Computed values

cadmium mercury fluoride (Cd<sub>2</sub>HgF<sub>6</sub>) [Immm], -1% biaxial strain in the (100) plane
functional: LDA
unit cell dimension a: 3.840 Å
length of lattice vector b: 5.314 Å
cell length c: 11.25 Å
D<sub>calc</sub>: 7.808 g cm⁻³
⟨d<sub>NN</sub>⟩: 2.287 Å
shortest Cd–neighbor distance in the first coordination shell: 2.278 Å

LiPtInPb [F-43m]
functional: PBEsol
unit cell dimension a: 6.706 Å
D<sub>calc</sub>: 11.54 g cm⁻³
⟨d<sub>NN</sub>⟩: 2.904 Å

cadmium tin oxide (CdSn<sub>5</sub>O<sub>6</sub>) [Cm], -0.75% uniaxial strain along [100]
functional: PBE+D3(BJ)
unit cell dimension a: 10.23 Å
length of lattice vector b: 5.463 Å
cell length c: 7.665 Å
D<sub>calc</sub>: 6.429 g cm⁻³
⟨d<sub>NN</sub>⟩: 2.201 Å
shortest O–neighbor distance in the first coordination shell: 2.150 Å

In<sub>2</sub>S<sub>2</sub>Te [I4/mmm]
functional: PBE
unit cell dimension a: 4.904 Å
cell length c: 10.13 Å
D<sub>calc</sub>: 5.744 g cm⁻³
⟨d<sub>NN</sub>⟩: 2.855 Å

Pd-Pb compound PdPb<sub>2</sub> [I4/mcm]
functional: PBEsol
unit cell dimension a: 6.877 Å
cell length c: 5.815 Å
D<sub>calc</sub>: 12.58 g cm⁻³
⟨d<sub>NN</sub>⟩: 2.941 Å
shortest Pd–neighbor distance in the first coordination shell: 2.908 Å
maximum first-shell Pd–neighbour separation r<sub>max</sub>: 2.957 Å
expt.: a = 6.859, c = 5.838 Å

SnGeSi<sub>4</sub>N<sub>8</sub> [Pm], +0.5% biaxial strain in the (001) plane
functional: PBE
unit cell dimension a: 7.918 Å
length of lattice vector b: 3.050 Å
cell length c: 7.999 Å
D<sub>calc</sub>: 4.110 g cm⁻³
⟨d<sub>NN</sub>⟩: 1.770 Å
shortest Ge–neighbor distance in the first coordination shell: 1.873 Å

cesium tantalum oxide (Cs<sub>3</sub>TaO<sub>8</sub>) [I-42m]
functional: r²SCAN
unit cell dimension a: 7.443 Å
cell length c: 8.289 Å
D<sub>calc</sub>: 5.118 g cm⁻³
⟨d<sub>NN</sub>⟩: 1.918 Å
shortest Ta–neighbor distance in the first coordination shell: 2.009 Å
maximum first-shell Ta–neighbour separation r<sub>max</sub>: 2.065 Å
expt.: a = 7.394 Å (powder X-ray diffraction)

La-Fe-Zn-Pb compound La<sub>2</sub>Fe<sub>2</sub>Zn<sub>3</sub>Pb [Cmcm]
functional: PBE
unit cell dimension a: 4.547 Å
length of lattice vector b: 16.53 Å
cell length c: 9.105 Å